{"compound": "trigonal PdNi2", "space_group": "P-3m1", "system": "(10-10) surface, 4.5 Å thick", "method": "DFT-HSE06", "computed electronic band gap [eV]": 0.00}
{"compound": "orthorhombic Fe13In3", "space_group": "Amm2", "method": "DFT-PBEsol", "computed electronic band gap [eV]": 0.00}
{"compound": "rhombohedral Ni3Si4", "space_group": "R-3m", "system": "(10-11) surface, 9.3 Å thick", "method": "DFT-r2SCAN", "computed electronic band gap [eV]": 0.00}
{"compound": "KBr2", "space_group": "C2/m", "method": "DFT-HSE06", "computed electronic band gap [eV]": 3.31}
{"compound": "Cs4CrTe4", "space_group": "I-42m", "system": "(110) surface, 5.3 Å film", "method": "BEEF-vdW", "computed electronic band gap [eV]": 0.44}
{"compound": "rhombohedral tricalcium tungstate", "space_group": "R-3", "method": "DD-RSH-CAM", "computed electronic band gap [eV]": 6.26, "experiment": "Ca3WO6 (P21/c): band gap 3.6 eV (powder, diffuse reflectance)"}
{"compound": "CaLa4Au5", "system": "(110) film, ~10 Å thick ({110} of the parent cubic lattice), outermost Ca replaced by Y", "method": "DFT-HSE06", "computed electronic band gap [eV]": 0.00}
{"compound": "cubic IrNiCuAl", "space_group": "F-43m", "method": "HISS", "computed electronic band gap [eV]": 0.00}
{"compound": "tetragonal Pd6CuAs", "space_group": "I4/mmm", "system": "(100) surface, 8.1 Å thick", "method": "DFT-r2SCAN", "computed electronic band gap [eV]": 0.00}
{"compound": "monoclinic CaBiO2Cl", "space_group": "P21/m", "system": "(010) surface, 10.2 Å thick", "method": "DFT-r2SCAN", "computed electronic band gap [eV]": 3.49}
{"compound": "hexagonal ScPdGa", "space_group": "P-62m", "system": "(10-10) surface, 18.9 Å thick", "method": "TASK", "computed electronic band gap [eV]": 0.00}
{"compound": "monoclinic RbO2F2", "space_group": "C2/m", "system": "(010) surface, 4.4 Å thick", "method": "DFT-r2SCAN", "computed electronic band gap [eV]": 0.00}
{"compound": "NaRhS2", "space_group": "P-3m1", "method": "DFT-HSE06", "computed electronic band gap [eV]": 2.13}
{"compound": "orthorhombic MgGaNO", "space_group": "Pca21", "system": "(100) surface, 14.0 Å thick", "method": "DFT-HSE06", "computed electronic band gap [eV]": 2.88}
{"compound": "TiRuCoGe", "space_group": "F-43m", "system": "(110) surface, 4.2 Å film", "method": "DFT-r2SCAN", "computed electronic band gap [eV]": 0.00}
{"compound": "tetragonal Ni2ZrGe2", "space_group": "I4/mmm", "system": "(100) surface, 7.6 Å thick", "method": "DFT-HSE06", "computed electronic band gap [eV]": 0.00}